{"formula": "cubic rhenium(VI) oxide", "sg": "Pm3̄m", "case": "external pressure of 3 GPa", "xc": "HSE06 hybrid DFT", "volume [Å^3/atom]": 12.8, "observed": "ReO3 (Pm-3m) at ambient pressure: volume 13.02 Å³/atom (diffraction)"}